With PET-OMAD-S (machine-learned potential), we obtain for Al3InP3Sb (space group R3m) a mean atomic volume of 23.6 Å3/atom.
Calculations on GePb6Sn (space group P-42m) with DFT (PBEsol) yield a mean atomic volume of 37.9 Å3/atom.
With DFT (PBEsol), we obtain for hexagonal vanadium disilicide a mean atomic volume of 12.4 Å3/atom. When it is measured, the volume is 12.82 Å³/atom (diffraction).
Calculations on CuLi2S4Sb (space group Pc) with PET-OMAD-S (machine-learned potential) yield a mean atomic volume of 20.6 Å3/atom.
Calculations on In2GaP3 (indium gallium phosphide) (space group P-4m2) with r2SCAN meta-GGA yield a mean atomic volume of 23.8 Å3/atom.
Calculations on CoIr3P4Sb4 (space group P1) with PET-OMat-S+D3(BJ) (machine-learned potential) yield a mean atomic volume of 17.8 Å3/atom.
With r2SCAN meta-GGA, we obtain for Ge2PbSnTi4 (space group P2/m) a mean atomic volume of 19.6 Å3/atom.
Calculations on CdF4H2 (space group Fddd) with SevenNet-l3i5 (machine-learned potential) yield a mean atomic volume of 10.9 Å3/atom.
With PET-OMat-S (machine-learned potential), we obtain for monoclinic aluminum niobate a mean atomic volume of 12.2 Å3/atom.
Calculations on La3BiS2 (space group P-3m1) with DFT (PBEsol) yield a mean atomic volume of 27.7 Å3/atom.
Calculations on KScSe2 (potassium scandium selenide) (space group P-3m1) with r2SCAN meta-GGA yield a mean atomic volume of 26.4 Å3/atom.
Calculations on InGaWO6 (indium gallium tungsten oxide) (space group P-42_1m) with r2SCAN+rVV10 yield a mean atomic volume of 11.2 Å3/atom.